DFT results

compound  space group  system  observed  method  remark  result
1T-HfS2  P-3m1  +1% uniaxial strain along [0001]  -  vdW-DF-C09  -  harmonic mean of the directional hole effective masses 0.667 m_0; E_strain 0.318 meV per atom; uniaxial stress σ (positive in tension) 0.435 GPa
LiNbO3-type LiTaO3  -  uniaxially strained by +2% along [1-100], zero transverse strain  -  DFT-PBEsol  doubtful  harmonic mean of the directional hole effective masses 2.119 m_0
double perovskite Sr2AlNbO6  -  (111) biaxial strain, ε_∥ = +2.25%, ε_⊥ = 0  -  HISS  doubtful: the result may have an error that comes from the set-up or the analysis  harmonic mean of the directional hole effective masses 1.196 m_0
ordered Ga0.75Al0.25Se0.625S0.375  #156  -  -  rev-vdW-DF2  -  harmonic mean of the directional hole effective masses 0.388 m_0
ZnSiSbAs  #24  -  -  DFT-r2SCAN  -  harmonic mean of the directional hole effective masses 0.156 m_0
CsSn2Br5  #140  uniaxially strained by +3% along [110], zero transverse strain  -  DFT-r2SCAN  doubtful  harmonic mean of the directional hole effective masses 2.050 m_0
ordered MgHf0.5Zr0.5N2  #10  (001) plane strained biaxially by -2%  -  DFT-PBEsol  -  harmonic mean of the directional hole effective masses 0.467 m_0; E_strain 13.26 meV per atom; average in-plane stress (tensile positive) -9.811 GPa
C22F14  P21/c  -3% biaxial strain in the (010) plane  -  rVV10  -  harmonic mean of the directional hole effective masses 3.139 m_0; E_strain 2.087 meV per atom; average in-plane stress (tensile positive) -1.042 GPa
ordered Hf0.5Zr0.5SiO4  #6  cell parameters taken from HfZrTi2O8  -  MS2  -  harmonic mean of the directional hole effective masses 1.860 m_0
palmierite-type Sr3V2O8  -  -  -  DFT-r2SCAN  doubtful  harmonic mean of the directional hole effective masses 2.177 m_0
ZnAs2Te  #160  (0001) biaxial strain, ε_∥ = +1%, ε_⊥ = 0  -  r²SCAN+D4  -  harmonic mean of the directional hole effective masses 0.276 m_0; E_strain 1.890 meV per atom; average in-plane stress (tensile positive) 1.275 GPa
C6H6  #61  -  -  r²SCAN+rVV10  -  harmonic mean of the directional hole effective masses 2.381 m_0
LaInCl6  #15  cell parameters taken from YInCl6  -  rev-vdW-DF2  doubtful  harmonic mean of the directional hole effective masses 2.420 m_0
ZrGeO4  #125  (001) plane strained biaxially by +1%  -  r²SCAN+D3(BJ)  doubtful  harmonic mean of the directional hole effective masses 2.200 m_0
C10H15N3O8  #1  -  -  DFT (LDA)  doubtful  harmonic mean of the directional hole effective masses 3.187 m_0
HfPtS4  #1  at 6 gigapascals  -  DFT (LDA)  -  harmonic mean of the directional hole effective masses 0.651 m_0
Ag3PSe4  #31  (100) plane strained biaxially by +1.6%  -  DFT-r2SCAN  -  harmonic mean of the directional hole effective masses 0.955 m_0; E_strain 2.687 meV per atom; average in-plane stress (tensile positive) 1.126 GPa
ordered Ga0.8Al0.2P0.4As0.6  #44  (010) plane strained biaxially by +2.4%  -  DFT-r2SCAN  -  harmonic mean of the directional hole effective masses 0.185 m_0; median energy of optical transitions 4.512 eV; E_strain 12.86 meV per atom; average in-plane stress (tensile positive) 3.935 GPa
SnS2  R-3m  at 3 GPa  -  rev-vdW-DF2  -  harmonic mean of the directional hole effective masses 0.638 m_0
Hg3GeO4  P1  -1.5% biaxial strain in the (100) plane  -  r²SCAN+D3(BJ)  doubtful  harmonic mean of the directional hole effective masses 1.164 m_0
PbHg3S2Se2  Pmm2  Amm2 order  -  DFT-r2SCAN  -  harmonic mean of the directional hole effective masses 1.795 m_0; total-energy difference E − E(ordered Fmm2) 9.764 meV per atom
Cs2NaSbO4  #82  -  -  DFT-r2SCAN  doubtful  harmonic mean of the directional hole effective masses 3.317 m_0
calcite-type NiCO3  -  uniaxially strained by +2% along [1-100], zero transverse strain  NiCO3 (R-3c): ordered moment = 1.9 μB (for Ni, at 4.5 K, by neutron diffraction, on a powder)  DFT-r2SCAN  not the ground state  harmonic mean of the directional hole effective masses 1.669 m_0; max. atomic spin moment m_s 1.709 μ_B; E_strain 3.024 meV per atom; uniaxial stress σ (positive in tension) 5.896 GPa
Cd2Zn4S2TeSe3  #8  +1% [001] uniaxial strain  -  DFT-r2SCAN  -  harmonic mean of the directional hole effective masses 0.298 m_0; E_strain 0.453 meV per atom; uniaxial stress σ (positive in tension) 0.674 GPa
ScInS2  #166  -  -  DFT-PBEsol  doubtful: the gap is so narrow that the bands may be inverted  harmonic mean of the directional hole effective masses 0.261 m_0
thortveitite-type Sc2Ge2O7  -  -  -  LAK  doubtful  harmonic mean of the directional hole effective masses 3.900 m_0
In6WO12  #148  strained +3.6% in shear between [1-100] and [0001]  -  DFT-r2SCAN  -  harmonic mean of the directional hole effective masses 2.615 m_0; E_strain 4.083 meV per atom; τ 2.937 GPa
SnSb4Te7  #164  -  -  r²SCAN+rVV10  doubtful: the gap is so narrow that the bands may be inverted  harmonic mean of the directional hole effective masses 0.077 m_0
Mg2Al2O5  P63/mmc  -  -  DFT-r2SCAN  -  harmonic mean of the directional hole effective masses 2.401 m_0; median energy of optical transitions 12.31 eV
IrSbP  #14  (001) plane strained biaxially by -0.8%  -  DFT-HSE06  doubtful  harmonic mean of the directional hole effective masses 0.350 m_0
MgCd5ZnTe7  #160  -  -  DFT-PBEsol  -  harmonic mean of the directional hole effective masses 0.193 m_0
Rb3TcO4  #121  -  -  DFT-r2SCAN  doubtful  harmonic mean of the directional hole effective masses 5.766 m_0